GaNbO4 [Pnc2]; r²SCAN; B0: 200 GPa
Cu₃Mn₂Cl₁₀ [C2/m]; r²SCAN; V/N: 21.7 Å3/atom
Ag₂PS₃ [C2/m]; r2SCANh; E_f: -0.27 eV atom⁻¹
Li₅Cr₃O₈ [F222]; r2SCAN+U; V/N: 8.4 Å3/atom
Ni3Be2Sb2 [R-3m]; r2SCAN+rVV10; V/N: 14.4 Å3/atom
ScAuGa [P-62m]; r²SCAN; magnetic moment: 0.00 μB/atom
NaNi3ScO5 [P2/m]; r²SCAN; mass per unit volume: 5.39 g/cm^3; E_compound − E_competing phases: 31 meV/atom; E_coh: 5.24 eV atom⁻¹
La₂AgAl [Fm-3m]; r²SCAN (remark: the magnetic order is undecided); magnetic moment: 0.09 μB/atom
NdSn₄Sb₄ [P3m1]; GGA-PBEsol (remark: 4f moments left out); magnetic moment: 0.00 μB/atom
LiYFeH₆ [F-43m]; r²SCAN; mass per unit volume: 3.61 g/cm^3; E_compound − E_competing phases: -99 meV/atom; E_coh: 3.25 eV atom⁻¹
Rb₂NaCeI₆ [Fm-3m]; r2SCAN+U; E_f: -1.65 eV atom⁻¹
Mn₃O₅ [P-1]; r²SCAN; maximum magnetic moment on an individual atom: 3.85 Bohr magnetons; magnetic polarization J: 0.14 T; E(lowest non-FM order) − E(FM): -56 meV per magnetic atom
MnRuO₃ [P-1]; r2SCAN+rVV10; E_f: -1.55 eV atom⁻¹
CrFe₂SnGe₂ [Cmmm]; r²SCAN; V/N: 15.9 Å3/atom
YFe₂Rh₃Sb₃ [Imm2]; r²SCAN; mass per unit volume: 8.11 g/cm^3; E_compound − E_competing phases: 143 meV/atom; E_coh: 4.63 eV atom⁻¹; density of states at the Fermi level: 0.29 per eV per atom
Sc₂Ti₂C [P-3m1]; r²SCAN (remark: the magnetic order is undecided); magnetic moment: 0.00 μB/atom
W₂Mo₂N₃ [R3m]; GGA-PBEsol; theoretical Eg: 0.00 eV
Rb₃Mo₂Br₉ [P6₃/mmc]; r2SCAN+rVV10; magnetic moment: 0.00 μB/atom
PtGeTe [Pca2₁]; r2SCAN+rVV10; E_f: -0.50 eV atom⁻¹
Cs₂HfF₆ [P-3m1]; r2SCAN+rVV10; V/N: 18.8 Å3/atom [experiment: volume = 19.65 Å³/atom (diffraction)]
RbLaTi₂O₆ [Amm2]; GGA-PBEsol; V/N: 12.1 Å3/atom
HfTa₇WCu [P4/nmm]; r²SCAN; shear modulus G: 60 GPa; Young's modulus: 163 GPa
BaTiO₃ [C222₁]; r2SCAN+rVV10; magnetic moment: 0.00 μB/atom
MnGeO₄ [P2₁/c]; r2SCAN+U; mass per unit volume: 5.69 g/cm^3
Rb4Cu4Br8Cl3 [Cmmm]; r2SCAN+rVV10; E_f: -1.19 eV atom⁻¹
LiCr₂F₆ [Pc]; r²SCAN; E_compound − E_competing phases: 19 meV/atom
MnCoAs [P-62m]; GGA-PBE; V/N: 12.8 Å3/atom
K₂Li₃AsTe [R-3m]; r²SCAN; V/N: 33.0 Å3/atom
Ca₂TiGeO₆ [R3]; HSE; magnetic moment: 0.00 μB/atom
Cs₃₄Sr₇S₂₄ [P1]; r²SCAN; E_f: -1.46 eV atom⁻¹
NaSbS₂ [Cc]; HSE; theoretical smallest valence-to-conduction band separation at the same k-point: 1.73 eV [experiment: NaSbS2 (alloy, Fm-3m): smallest direct gap = 2.0 eV (film, optical absorption)]
Li₆UO₆ [R-3m]; r²SCAN; B0: 84 GPa